Calculated properties

Calculations on Hf19C16As4 (P-3m1, #164) with r²SCAN+rVV10 yield a volume of 13.6 Å^3/atom.
Measurements on CaSb2O6 (P-31m) find a volume of 13.27 Å³/atom (294 K, diffraction). With PBE0, we obtain for PbSb2O6-type CaSb2O6 (P-31m, #162) a volume of 13.4 Å^3/atom.
Calculations on ScCuTe (P4/nmm, #129) with r²SCAN+rVV10 yield a volume of 20.8 Å^3/atom.
Calculations on Tl2Ca2HfTa2O10 (P21/c) with r²SCAN yield a formation energy per atom of -2.95 eV atom⁻¹.
Calculations on W11OsAl8O48 (P1, #1) with r²SCAN0 yield a calculated minimum vertical gap between the valence and conduction bands of 3.67 eV, a calculated band gap in the presence of spin-orbit coupling of 3.65 eV, a density of 5.18 g/cm³ and a formation energy with respect to competing phases of 36 meV per atom.
Calculations on the (10-10) face of ReMgCN (P63mc, #186) with r²SCAN+rVV10 yield a vacuum work function of 4.29 eV.
With HSE06, as a correction to r²SCAN+rVV10, we obtain for the (001) face of LuNaP2S6 (C2, #5) an ionization energy (HSE06) of 7.38 eV and a HSE06 electron affinity of 3.76 eV.
With r²SCAN, we obtain for YTa3O9 (P21/m) a bulk modulus K of 149 GPa.
With r²SCAN, we obtain for the (10-1) face of Sn6AlBiO16 (C2/m, #12) (on: anion) a H adsorption energy at an anion site of -2.99 eV.
With the study of doping limits (r²SCAN+rVV10, against HSE06's band edges), we obtain for KLiSc2Te4 (R-3m) a p-type pinning energy relative to the VBM of -0.07 eV and a depth of the n-type pinning level below the bottom of the conduction band of -0.14 eV.
Calculations on the (211) face of TiZr2Si2 (P4/mbm, #127) with r²SCAN yield a vacuum work function of 3.84 eV.
With HSE, we obtain for Al3CdSiP5 (P21, #4) a calculated minimum vertical gap between the valence and conduction bands of 2.57 eV and a calculated band gap in the presence of spin-orbit coupling of 2.53 eV.
Calculations on Al2SrLi2O2N2 (P42/m, #84) with PBEsol ΔSCF, scaled to measurement yield a predicted lowest Ce³⁺ 4f → 5d excitation energy of 2.58 eV.
With r²SCAN, we obtain for Co7Mn3Si2 (Immm, #71) a volume of 11.2 Å^3/atom.
Calculations on NbTa2Ti13N16 (P4/mmm, #123) with r²SCAN yield a formation energy per atom of -1.78 eV atom⁻¹.
When GaN (F-43m) is measured, the band gap is 3.28 eV (zincblende, 0 K). Calculations on zinc-blende GaN (F-43m, #216) with HSE yield a calculated VBM–CBM gap of 3.00 eV.
Calculations on the (110) face of ZnAu3 (Cmce, #64) with r²SCAN yield a surface energy per unit area of 0.98 J/m².
With r²SCAN, we obtain for the (101) face of RhTcV6 (I4/mmm, #139) a surface energy per unit area of 3.24 J/m².
With HSE, we obtain for TaPO5 (P-4m2, #115) a calculated minimum vertical gap between the valence and conduction bands of 3.58 eV.
With r²SCAN, we obtain for Zr2CaO5 (Cmcm, #63) (remark: without LO-TO splitting) an ω_max(Γ) of 719 cm-1.
With r²SCAN+rVV10, we obtain for a neutral Pt-site vacancy (V_Pt) in Bi2SnPt2Rh (P-3m1, #164) a change in net spin moment caused by a single vacancy of 0.00 μB.
Calculations on NiNaP2 (C2/c, #15) with r²SCAN yield a density of 3.79 g/cm³ and a cohesive energy per atom of 3.54 eV atom⁻¹.
With r²SCAN+rVV10, we obtain for rutile MgF2 (P42/mnm) a Wulff shape elongation of 1.07, a flatness of the Wulff polyhedron of 1, a fraction of the Wulff shape covered by the predominant {hkl} family of 44 %, an average surface energy of the equilibrium crystal shape of 0.98 J/m², a formation energy of a 5 nm nanoparticle of -3.787 eV atom⁻¹ and a sphericity of the Wulff shape of 0.93.
With RPBE, we obtain for the (10-10) face of Sn3Ni5Li (P6322, #182) (remark: on (10−10), C next to Ni, O to Li, Ni and Sn) a DFT-RPBE CO2 dissociation barrier starting from the gas-phase molecule of 0.54 eV, a RPBE activation energy for CO2* dissociation of 0.73 eV, a transition-state energy E_TS for dissociative adsorption of CO2 with the RPBE functional of 0.54 eV and a RPBE dissociative adsorption energy of CO2 (adjacent fragments) of 0.26 eV.
With r²SCAN+rVV10, we obtain for Mo3Sb4Te3 (Im-3m, #229) a volume of 22.5 Å^3/atom.
With r²SCAN, we obtain for Hf3ZrSi2 (P-62m) a modulus of rigidity (G) of 89 GPa and a Young's modulus E of 222 GPa.
With r²SCAN, we obtain for InAgMg (F-43m, #216) a volume of 22.8 Å^3/atom.
Calculations on MnBi7GdGe7Te20 (Cm, #8) with r²SCAN+rVV10 yield a volume of 31.1 Å^3/atom.
With DD-r²SCANH with spin-orbit coupling, we obtain for BiBeSrH (P-3m1, #164) an excess of the smallest direct bandgap over the fundamental bandgap at the DD-r2SCANH level of 1.05 eV.
Calculations on the (11-20) surface of BiTe2 (P-3m1) with r²SCAN+rVV10 yield a vacuum work function of 4.56 eV.
With r²SCAN, we obtain for Pd15Se2 (Cmmm, #65) (remark: the magnetic order is undecided) a magnetic moment per atom of 0.08 μB/atom.
With r²SCAN, we obtain for a neutral Ba-site vacancy (V_Ba) in IrBaSb2 (Cmcm, #63) (Ba-rich) a defect formation energy of 3.81 eV.